Simulation summary

formula & space group & system & theory & remark & result & experiment \\
\hline
ordered Ga0.6Al0.4As & Imm2, orthorhombic & - & PET-OMat-S (machine-learned potential) & - & orientation-averaged phonon thermal conductivity at 300 K 25.34 W/mK; isotropic average of the lattice thermal conductivity tensor at 300 K in the absence of isotopic disorder 25.63 W/mK & - \\
kesterite Cu2ZnSnSe4 & I-4, tetragonal & at 1.5 GPa & PET-OMAD-S (machine-learned potential) & - & orientation-averaged phonon thermal conductivity at 300 K 6.497 W/mK; κ_ph(300 K) perpendicular to the c axis 6.463 W/mK; lattice thermal conductivity κ_L along c at 300 K 6.564 W/mK; isotropic average of the lattice thermal conductivity tensor at 300 K in the absence of isotopic disorder 6.589 W/mK & Cu2ZnSnSe4 (I-4) at ambient pressure: thermal conductivity 3.3 W/(m K) (300 K), thermal conductivity 3.2 W/(m K) \\
Ga3BN4 & P63mc, hexagonal & - & DFT (PBEsol) & - & orientation-averaged phonon thermal conductivity at 300 K 79.18 W/mK; κ_ph(300 K) perpendicular to the c axis 74.50 W/mK; lattice thermal conductivity κ_L along c at 300 K 88.56 W/mK; isotropic average of the lattice thermal conductivity tensor at 300 K in the absence of isotopic disorder 85.81 W/mK & - \\
ordered AlP0.8As0.2 & I-4, tetragonal & at 0.5 GPa & PET-OMat-S (machine-learned potential) & - & orientation-averaged phonon thermal conductivity at 300 K 39.67 W/mK; κ_ph(300 K) perpendicular to the c axis 40.07 W/mK; lattice thermal conductivity κ_L along c at 300 K 38.88 W/mK; isotropic average of the lattice thermal conductivity tensor at 300 K in the absence of isotopic disorder 39.67 W/mK & - \\
Al4CN2O & I-42m, tetragonal & at 6 GPa & PET-OMAD-S (machine-learned potential) & - & orientation-averaged phonon thermal conductivity at 300 K 110.2 W/mK; κ_ph(300 K) perpendicular to the c axis 111.8 W/mK; lattice thermal conductivity κ_L along c at 300 K 106.9 W/mK; isotropic average of the lattice thermal conductivity tensor at 300 K in the absence of isotopic disorder 110.4 W/mK & - \\
Al4PAs3 & P-4m2 & +3% biaxial strain in the (001) plane & PET-MAD-S 1.6+D3(BJ) (machine-learned potential) & - & orientation-averaged phonon thermal conductivity at 300 K 55.50 W/mK; κ_ph(300 K) perpendicular to the c axis 62.34 W/mK; lattice thermal conductivity κ_L along c at 300 K 41.82 W/mK; isotropic average of the lattice thermal conductivity tensor at 300 K in the absence of isotopic disorder 55.50 W/mK & - \\
zircon-type TiSiO4 & - & - & DFT (r2SCAN) & - & orientation-averaged phonon thermal conductivity at 300 K 10.22 W/mK; κ_ph(300 K) perpendicular to the c axis 10.72 W/mK; lattice thermal conductivity κ_L along c at 300 K 9.204 W/mK; isotropic average of the lattice thermal conductivity tensor at 300 K in the absence of isotopic disorder 10.29 W/mK & - \\
MgZnO2 & Pmmn & at 8 GPa & PET-OMat-S (machine-learned potential) & - & orientation-averaged phonon thermal conductivity at 300 K 13.38 W/mK; isotropic average of the lattice thermal conductivity tensor at 300 K in the absence of isotopic disorder 13.62 W/mK & - \\
AlB2N3 & P63mc, hexagonal & -1.5% biaxial strain in the (0001) plane & PET-OMat-S (machine-learned potential) & - & orientation-averaged phonon thermal conductivity at 300 K 118.5 W/mK; κ_ph(300 K) perpendicular to the c axis 135.0 W/mK; lattice thermal conductivity κ_L along c at 300 K 85.36 W/mK; isotropic average of the lattice thermal conductivity tensor at 300 K in the absence of isotopic disorder 126.7 W/mK & - \\
Ba2TiSnO6 & Fm-3m & at 6 GPa & PET-OMat-S (machine-learned potential) & - & orientation-averaged phonon thermal conductivity at 300 K 7.929 W/mK; isotropic average of the lattice thermal conductivity tensor at 300 K in the absence of isotopic disorder 8.026 W/mK & - \\
ZnAl2Se4 & I-42m, tetragonal & - & DFT (r2SCAN) & - & orientation-averaged phonon thermal conductivity at 300 K 9.878 W/mK; κ_ph(300 K) perpendicular to the c axis 10.45 W/mK; lattice thermal conductivity κ_L along c at 300 K 8.734 W/mK; isotropic average of the lattice thermal conductivity tensor at 300 K in the absence of isotopic disorder 10.31 W/mK & - \\
ordered CaS0.5Se0.5 & P4/mmm, tetragonal & - & PET-MAD-S 1.6+D3(BJ) (machine-learned potential) & - & orientation-averaged phonon thermal conductivity at 300 K 14.26 W/mK; κ_ph(300 K) perpendicular to the c axis 15.08 W/mK; lattice thermal conductivity κ_L along c at 300 K 12.62 W/mK; isotropic average of the lattice thermal conductivity tensor at 300 K in the absence of isotopic disorder 15.01 W/mK & - \\
zinc-blende InP & F-43m & -1.5% biaxial strain in the (110) plane & PET-MAD-S 1.6 (machine-learned potential) & - & orientation-averaged phonon thermal conductivity at 300 K 71.01 W/mK; isotropic average of the lattice thermal conductivity tensor at 300 K in the absence of isotopic disorder 71.78 W/mK & unstrained InP (zincblende, F-43m): thermal conductivity 68 W/(m K) (298 K) \\
BaMgS2O8 & R-3 & - & DFT (PBEsol) & doubtful: two programs disagree under PBEsol & orientation-averaged phonon thermal conductivity at 300 K 2.077 W/mK; lattice thermal conductivity κ_L along c at 300 K 1.418 W/mK; isotropic average of the lattice thermal conductivity tensor at 300 K in the absence of isotopic disorder 2.084 W/mK & - \\
wurtzite MgTe & - & at 4 GPa & PET-MAD-S 1.6+D3(BJ) (machine-learned potential) & - & orientation-averaged phonon thermal conductivity at 300 K 5.793 W/mK; κ_ph(300 K) perpendicular to the c axis 5.436 W/mK; lattice thermal conductivity κ_L along c at 300 K 6.508 W/mK; isotropic average of the lattice thermal conductivity tensor at 300 K in the absence of isotopic disorder 5.972 W/mK & - \\
Al2O3 & P63/mmc & - & PET-OMat-S (machine-learned potential) & - & orientation-averaged phonon thermal conductivity at 300 K 12.84 W/mK; κ_ph(300 K) perpendicular to the c axis 12.73 W/mK; lattice thermal conductivity κ_L along c at 300 K 13.06 W/mK; isotropic average of the lattice thermal conductivity tensor at 300 K in the absence of isotopic disorder 12.85 W/mK & Al2O3 (corundum, R-3c): thermal conductivity 0.3 W/(cm K) (in the basal plane, 298 K); Al2O3 (sapphire, R-3c): thermal conductivity 40 W/(m K) (single crystal, along c, 298 K); Al2O3 (trigonal, R-3c): thermal conductivity 35 W/(m K) \\
HfSeS & P-3m1, trigonal & 2 + 2 superlattice & rev-vdW-DF2 & - & orientation-averaged phonon thermal conductivity at 300 K 9.010 W/mK; κ_ph(300 K) perpendicular to the c axis 12.64 W/mK; lattice thermal conductivity κ_L along c at 300 K 1.756 W/mK; isotropic average of the lattice thermal conductivity tensor at 300 K in the absence of isotopic disorder 9.097 W/mK & - \\
GaB2NAs2 & P3m1 & - & PET-OMAD-S (machine-learned potential) & - & orientation-averaged phonon thermal conductivity at 300 K 102.7 W/mK; κ_ph(300 K) perpendicular to the c axis 115.4 W/mK; lattice thermal conductivity κ_L along c at 300 K 77.45 W/mK; isotropic average of the lattice thermal conductivity tensor at 300 K in the absence of isotopic disorder 111.1 W/mK & - \\
Ti3SnO8 & C222, orthorhombic & - & PET-OMat-S+D3(BJ) (machine-learned potential) & - & orientation-averaged phonon thermal conductivity at 300 K 5.072 W/mK; isotropic average of the lattice thermal conductivity tensor at 300 K in the absence of isotopic disorder 5.088 W/mK & - \\
CuAlTe2 & P-4m2, tetragonal & - & PET-OMAD-S (machine-learned potential) & - & orientation-averaged phonon thermal conductivity at 300 K 11.75 W/mK; κ_ph(300 K) perpendicular to the c axis 12.54 W/mK; lattice thermal conductivity κ_L along c at 300 K 10.17 W/mK; isotropic average of the lattice thermal conductivity tensor at 300 K in the absence of isotopic disorder 12.06 W/mK & CuAlTe2 (I-42d): thermal conductivity 5.6 W/(m K) (300 K, less the electrons' part); CuAlTe2 (chalcopyrite, I-42d): thermal conductivity 0.032 W/(cm K), thermal conductivity 0.0325 W/(cm K) \\
MgO & P42/mnm, tetragonal & -1.5% uniaxial strain along [110] & PET-OMAD-S (machine-learned potential) & - & orientation-averaged phonon thermal conductivity at 300 K 63.35 W/mK; κ_ph(300 K) perpendicular to the c axis 56.63 W/mK; lattice thermal conductivity κ_L along c at 300 K 76.78 W/mK; isotropic average of the lattice thermal conductivity tensor at 300 K in the absence of isotopic disorder 68.20 W/mK & unstrained MgO (Fm-3m): thermal conductivity 38 W/(m K) (ceramic, 298 K), thermal conductivity 40 W/(m K) (ceramic, 293 K, dense), thermal conductivity 36 W/(m K) (filler material) \\
Hg3Se2Te & P3m1 & - & DFT (PBEsol) & doubtful: two programs disagree under PBEsol & orientation-averaged phonon thermal conductivity at 300 K 1.103 W/mK; κ_ph(300 K) perpendicular to the c axis 1.047 W/mK; lattice thermal conductivity κ_L along c at 300 K 1.216 W/mK; isotropic average of the lattice thermal conductivity tensor at 300 K in the absence of isotopic disorder 1.106 W/mK & - \\
ordered In0.2Al0.8N & R-3m, rhombohedral & -0.8% biaxial strain in the (0001) plane & PET-OMat-S+D3(BJ) (machine-learned potential) & - & orientation-averaged phonon thermal conductivity at 300 K 18.97 W/mK; κ_ph(300 K) perpendicular to the c axis 22.01 W/mK; lattice thermal conductivity κ_L along c at 300 K 12.88 W/mK; isotropic average of the lattice thermal conductivity tensor at 300 K in the absence of isotopic disorder 18.98 W/mK & - \\
In4Ga2P3Bi3 & Pmm2, orthorhombic & - & DFT (PBEsol) & doubtful; metallic, and in good metals electrons carry most of the heat; the lattice part leaves out scattering by electrons, so may be too high & orientation-averaged phonon thermal conductivity at 300 K 1.163 W/mK; isotropic average of the lattice thermal conductivity tensor at 300 K in the absence of isotopic disorder 1.168 W/mK & - \\
K2Mg2SbP & P21/m, monoclinic & 2 + 2 superlattice & DFT (r2SCAN) & - & orientation-averaged phonon thermal conductivity at 300 K 2.597 W/mK; isotropic average of the lattice thermal conductivity tensor at 300 K in the absence of isotopic disorder 2.624 W/mK & - \\
ordered Ge0.75Si0.25 & R3m, rhombohedral & - & PET-OMAD-S (machine-learned potential) & - & orientation-averaged phonon thermal conductivity at 300 K 39.77 W/mK; κ_ph(300 K) perpendicular to the c axis 41.39 W/mK; lattice thermal conductivity κ_L along c at 300 K 36.53 W/mK; isotropic average of the lattice thermal conductivity tensor at 300 K in the absence of isotopic disorder 44.73 W/mK & - \\
Mg2ZnO3 & P4/nmm, tetragonal & +1.5% uniaxial strain along [100] & DFT (r2SCAN) & - & orientation-averaged phonon thermal conductivity at 300 K 13.36 W/mK; κ_ph(300 K) perpendicular to the c axis 15.07 W/mK; lattice thermal conductivity κ_L along c at 300 K 9.956 W/mK; isotropic average of the lattice thermal conductivity tensor at 300 K in the absence of isotopic disorder 13.70 W/mK & - \\
InGaAlAs3 & C2221, orthorhombic & - & DFT (PBEsol) & doubtful & orientation-averaged phonon thermal conductivity at 300 K 15.09 W/mK; isotropic average of the lattice thermal conductivity tensor at 300 K in the absence of isotopic disorder 15.14 W/mK & - \\
Sc2GeSe4 & Fd-3m, cubic & - & DFT (r2SCAN) & doubtful & orientation-averaged phonon thermal conductivity at 300 K 1.558 W/mK; isotropic average of the lattice thermal conductivity tensor at 300 K in the absence of isotopic disorder 1.567 W/mK & - \\
MgCd2S3 & P-3m1 & - & PET-OMAD-S (machine-learned potential) & - & orientation-averaged phonon thermal conductivity at 300 K 1.871 W/mK; κ_ph(300 K) perpendicular to the c axis 1.932 W/mK; lattice thermal conductivity κ_L along c at 300 K 1.749 W/mK; isotropic average of the lattice thermal conductivity tensor at 300 K in the absence of isotopic disorder 1.878 W/mK & - \\
LiF & P63/mmc, hexagonal & - & PET-OMat-S+D3(BJ) (machine-learned potential) & - & orientation-averaged phonon thermal conductivity at 300 K 20.27 W/mK; κ_ph(300 K) perpendicular to the c axis 14.91 W/mK; lattice thermal conductivity κ_L along c at 300 K 30.98 W/mK; isotropic average of the lattice thermal conductivity tensor at 300 K in the absence of isotopic disorder 20.38 W/mK & LiF (Fm-3m): thermal conductivity 14.2 W/(m K) (295 K, experimental value quoted from Sirdeshmukh's Alkali Halides handbook), thermal conductivity 17.6 W/(m K) (300 K), thermal conductivity 11.3 W/(m K) (300 K) \\
GeSi3 & P-4m2 & at 2 GPa & PET-MAD-S 1.6 (machine-learned potential) & - & orientation-averaged phonon thermal conductivity at 300 K 90.23 W/mK; κ_ph(300 K) perpendicular to the c axis 96.13 W/mK; lattice thermal conductivity κ_L along c at 300 K 78.45 W/mK; isotropic average of the lattice thermal conductivity tensor at 300 K in the absence of isotopic disorder 100.8 W/mK & Si0.75Ge0.25 (alloy, amorphous): thermal conductivity 0.76 W/(m K) (film, differential 3-omega) \\